## Ba2(SO4)2·H2O in P3121
r2SCAN results
E_f: -2.13 eV atom⁻¹

## Cd1 Te1 in I-43d
DD-RSH-CAM with spin-orbit coupling results
theoretical energy gap: 1.25 eV
measured: Cd1 Te1 (sphalerite, F-43m): band gap 1.5 eV (at Γ)

## Pt4Bi3Sb5 in R3
r2SCAN results
magnetic moment per atom: 0.00 Bohr magnetons per atom

## PdSiS in Pca21, interstitial H
the study of a defect (r2SCAN+rVV10, against HSE06's band edges) results
defect formation energy E_f (EF at midgap, most favorable chemical potentials): 1.23 eV

## B4 Hf2 N3 Sc3(0001) slab in P63/mmc
r2SCAN results
surface energy per unit area: 3.14 J/m²

## In1 S1 Sc2 in R-3m
r2SCAN results
volume: 20.9 Å3/atom

## Ca1 Sn1 Te2 in R-3m
r2SCAN results
D_calc: 5.22 g/cm^3
cohesive energy Ec: 3.52 eV atom⁻¹

## MoGe2 in C2/m
LDA results
volume: 15.5 Å3/atom
measured: MoGe2 (Pnma): volume 15.65 Å³/atom (diffraction)

## Cu2 La2 Te1(01-15) slab in R-3m
r2SCAN results
work function φ: 3.17 eV

## Be6 Mg4 O25 P6 in P23
r2SCAN results
shear modulus: 45 GPa
elastic modulus: 115 GPa

## NiGe2 in Cmce, (101) surface, no spin
r2SCAN results
work function φ: 4.73 eV

## La4 Mg1 Ni1 in F-43m
PBEsol results
D_calc: 6.16 g/cm^3
DOS at EF: 1.03 per eV per atom